DFT results

Task: estimate the PBEsol result for GaTi₂Zr₂C₃ (P6₃/mmc) (compare: mixture).
Answer: band gap calculated with the PBEsol functional 0.00 eV

Q: What does r2SCAN give for a (231)-oriented In₄La₉ surface (I4/m)?
A: The surface energy per unit area is 0.87 J/m^2.

Task: estimate the r²SCAN+U result for O3-VNaO₂ (remark: the magnetic order is undecided).
Answer: total magnetic moment per atom 0.00 Bohr magnetons per atom

Q: What does HSE06 give for HgK₂O₂ (I4/mmm)?
A: The calculated minimum direct energy gap is 3.71 eV.

Q: What does r²SCAN+U+rVV10 give for Cu₃MgO₆H₆Cl₂ (P3̄m1)?
A: The volumetric mass density is 3.39 g/cc and the energy relative to competing phases is -21 meV/atom.

Task: estimate the HSE06 result for LiGeSbTe₃ (P1).
Answer: calculated minimum direct energy gap 0.42 eV and calculated energy gap including spin-orbit interaction 0.35 eV

Q: What does r²SCAN+U give for Sr16Mn7ZrMo8O48 (P-1)?
A: The volumetric mass density is 5.48 g/cc and the energy relative to competing phases is 4 meV/atom.

Task: estimate the r2SCAN result for MoPuC₂ (Pnma).
Answer: total magnetic moment per atom 0.00 Bohr magnetons per atom

Q: What does the study of a defect (r²SCAN+rVV10, against HSE06's band edges, with one trapped carrier's self-interaction removed) give for an As substitutional on O in Sr₅Sb₂O₂ (Ima2)?
A: The ΔH_f of the defect at E_F = E_VBM + E_g/2 in its most favorable growth limit is 0.58 eV and the defect formation energy at mid-gap on the lowest-energy site under the most favorable growth conditions is 0.58 eV.

Task: estimate the r²SCAN+rVV10, harmonic result for BiCuTe2 (P3m1).
Answer: lowest zone-center optical phonon frequency from r2SCAN (imaginary modes shown as negative) 41 1/cm, r2SCAN wavenumber of the highest optical mode at Γ excluding the non-analytical term 162 1/cm, lowest phonon frequency at cell-doubling wave vectors from r2SCAN (negative values denote imaginary modes) 14 1/cm, r2SCAN most negative phonon frequency (0 if no imaginary modes) 0 1/cm, max. phonon freq. (r2SCAN) 164 1/cm and average phonon frequency ⟨ω⟩ calculated with r2SCAN 96 1/cm

Q: What does r²SCAN+rVV10 give for a neutral vacancy on the Ge sublattice in trigonal Ge₂Sb₂Te₅?
A: The ΔM_tot per vacancy is 0.00 Bohr magnetons.

Task: estimate the r2SCAN result for NiAs-type TiAs (P6₃/mmc).
Answer: elongation ratio of the Wulff shape 1.11, Wulff shape flatness 1, Wulff area ratio A_{hkl}/A_total for the dominant form 41 %, weighted surface energy of the Wulff shape 1.37 J/m^2, energy of formation for a particle 5 nanometres in size -0.861 eV atom⁻¹ and particle sphericity from the Wulff construction 0.95

Q: What does r2SCAN give for Ga₂Nb₄C (F4̄3m)?
A: The calculated E_g is 0.00 eV.

Task: estimate the r2SCAN result for the (110) surface of MnFe8 (I4/mmm).
Answer: r²SCAN adsorption energy of O -1.525 eV

Task: estimate the r²SCAN+rVV10 result for alpha-Tl.
Answer: volume per atom 29.0 A^3/atom
In the lab, it shows a volume of 28.57 Å³/atom (297 K, diffraction).

Task: estimate the a search for surface states (r²SCAN+rVV10) result for InZnAsSe (R3m) (remark: may differ on a face or cut of like energy).
Answer: calculated surface E_g with a semi-local functional 0.62 eV

Task: estimate the an optimally tuned hybrid (PBE-based, with a spin-orbit correction) result for sulvanite Cu3NbTe4 (P-43m).
Answer: calculated smallest vertical gap minus fundamental gap at the optimally tuned hybrid level 0.57 eV

Q: What does r2SCAN give for Ni₄Hf₃Ge₂Si₂ (Immm)?
A: The modulus of rigidity (G) is 113 GPa and the Young's modulus is 280 GPa.

Task: estimate the r2SCAN result for AlZnAg (Amm2).
Answer: total magnetic moment per atom 0.00 Bohr magnetons per atom

Q: What does r²SCAN+rVV10 give for Sr3WN4 (C2/c)?
A: The ΔE_f is -1.22 eV atom⁻¹.

Q: What does r2SCAN give for the (0001) surface of Ca2NiRh3 (R-3m) (no spin)?
A: The workfunction is 2.45 eV.

Task: estimate the r²SCANh result for Ca₈Ge₇AsO₂₄ (P1̄).
Answer: volumetric mass density 5.14 g/cc and energy relative to competing phases 117 meV/atom

Q: What does r²SCAN+U give for Mo₁₆PtMg₇O₃₂ (P1)?
A: The volume per atom is 12.2 A^3/atom.

Q: What does r2SCAN give for ZrYSb (I4/mmm)?
A: The modulus of rigidity (G) is 45 GPa and the Young's modulus is 114 GPa.

Task: estimate the r²SCAN+rVV10 result for PbFCl-type CaBrF (P4/nmm).
Answer: modulus of rigidity (G) 23 GPa and Young's modulus 55 GPa

Task: estimate the r²SCAN+rVV10 result for chalcopyrite SnZnP₂ (I4̄2d).
Answer: ΔE for the lowest-energy site swap of two unlike atoms 0.81 eV

Q: What does r²SCAN+U give for a (001)-oriented V₄SrO₉ surface (P4/n)?
A: The adsorption energy E_ads of H₂O on a surface metal or metalloid cation is -0.81 eV, the adsorption energy E_ads of CO on a surface metal or metalloid cation is -0.29 eV and the relative energy of adsorption ΔE_ad(CO) − ΔE_ad(H₂O) at a surface metal or metalloid ion is 0.52 eV.

Q: What does PBEsol give for Ga₂Ti (I4₁/amd)?
A: The volume per atom is 15.1 A^3/atom.

Task: estimate the r²SCAN+rVV10 result for a (0001)-oriented InScSe₂ surface (R3̄m) (remark: may be polar).
Answer: surface energy per unit area 0.62 J/m^2

Task: estimate the r2SCAN result for a (110)-oriented ZnIr₄Sc₃ surface (P4/mmm).
Answer: workfunction 4.35 eV

Task: estimate the r2SCAN result for MoZr₃₁N₃₂ (Pm3̄m).
Answer: modulus of rigidity (G) 158 GPa and Young's modulus 396 GPa

Task: estimate the r²SCAN+rVV10 result for a (110)-oriented Hg₄TeSe₃ surface (Pmn2₁).
Answer: surface energy per unit area 0.25 J/m^2